DFT results

At the r²SCAN level, orthorhombic CdP2 (-1% (100) biaxial strain) shows a volume of 23 Å³ per atom. In experiments on unstrained CdP2 (Pna21), the volume is 23.07 Å³/atom (diffraction).

At the PET-OMAD-S (machine-learned potential) level, SeTe2Zn3 (C222, No. 21) shows a volume of 23 Å³ per atom.

At the MACE-MPA-0 (machine-learned potential) level, Ba2BiHfO6 (P-1, No. 2) (remark: doubtful) shows a volume of 16 Å³ per atom.

According to PBEsol, ZrPtNi3Pd (Cc) has a volume of 13 Å³ per atom.

At the LDA level, C13H6F4O4Se (P212121, No. 19) shows a volume of 10 Å³ per atom.

According to PET-MAD-S 1.6 (machine-learned potential), Ag2Au3Cu (P3m1, No. 156) has a volume of 17 Å³ per atom.

At the r2SCAN+D3(BJ) level, PtS4Ta (P2/m, No. 10) shows a volume of 20 Å³ per atom.

At the PBEsol level, C2MoNb (P-6, No. 174) shows a volume of 11 Å³ per atom.

According to WC, O3SnZn (Amm2, No. 38) has a volume of 17 Å³ per atom.

At the PBEsol level, Fe5Ge2 (Ibam, No. 72) (-2% (001) biaxial strain) shows a volume of 12 Å³ per atom.

According to r²SCAN, CuFeBr2I2 (P1) (-1% biaxial strain in the (010) plane) has a volume of 33 Å³ per atom.

According to r²SCAN, In4O9Y2 (Cm, No. 8) (-1% (001) biaxial strain) has a volume of 13 Å³ per atom.

According to CHGNet 0.3.0 (machine-learned potential), NbPt3 (I4/mmm, No. 139) (-1.2% (001) biaxial strain) has a volume of 16 Å³ per atom. In the lab, unstrained NbPt3 (P21/m) shows a volume of 15.35 Å³/atom (diffraction).

According to SevenNet-0 (machine-learned potential), Co5P2Y2 (P4/mmm, No. 123) (-1.5% (001) biaxial strain) has a volume of 14 Å³ per atom.

At the PBEsol level, ordered YIn1.5Ga0.5N3 (P4mm, No. 99) (P = 5 GPa) shows a volume of 12 Å³ per atom.

According to r²SCAN, rhombohedral Lu6O12U has a volume of 13 Å³ per atom.

At the SevenNet-0 (machine-learned potential) level, GeOTi3 (Pm-3m, No. 221) shows a volume of 13 Å³ per atom.

According to r²SCAN, ordered Be2ZnSe2.5Te0.5 (P3m1, No. 156) (+1% (0001) biaxial strain) has a volume of 20 Å³ per atom.

According to PET-OMat-S (machine-learned potential), B4Co3Fe (Pm, No. 6) (-1.5% strain applied along the [010] axis) has a volume of 8 Å³ per atom.

At the PBEsol level, CGe3Si6 (Imm2, No. 44) shows a volume of 19 Å³ per atom.

At the r²SCAN level, Ba2BiN4V (P4mm, No. 99) (P = 4 GPa) shows a volume of 17 Å³ per atom.

At the rev-vdW-DF2 level, P4Te3 (R-3m, No. 166) shows a volume of 23 Å³ per atom.

According to r2SCAN-L, ordered Ba0.5Sr0.5RhO3 (P3m1, No. 156) has a volume of 14 Å³ per atom.

According to MACE-MPA-0 (machine-learned potential), ordered BaLaSb0.75As0.25 (Amm2, No. 38) has a volume of 37 Å³ per atom.

At the PBEsol level, La2NiSb (Pnma, No. 62) (-1% strain applied along the [001] axis) shows a volume of 26 Å³ per atom.

At the r²SCAN level, KRbCd2Sb2Cl12 (C2) shows a volume of 32 Å³ per atom.

According to r²SCAN, BaIrNiSi2 (I-4m2, No. 119) has a volume of 20 Å³ per atom.

At the PET-MAD-S 1.6+D3(BJ) (machine-learned potential) level, Cl3F3GeSi (C2/m, No. 12) (P = 2 GPa) shows a volume of 20 Å³ per atom.

According to MS-PBEl, Ni2V (I4/mmm, No. 139) has a volume of 11 Å³ per atom. When Ni2V (Immm) is measured, the volume is 11.57 Å³/atom (diffraction).

At the PET-OMat-S (machine-learned potential) level, Cu5NiPt2 (C2/m, No. 12) shows a volume of 13 Å³ per atom.

According to HSE06, Ca4SeSr2Te5 (C2/m, No. 12) (-2% strain applied along the [010] axis) has a volume of 33 Å³ per atom.

According to rVV10, HfReSe3Te (P3m1, No. 156) has a volume of 25 Å³ per atom.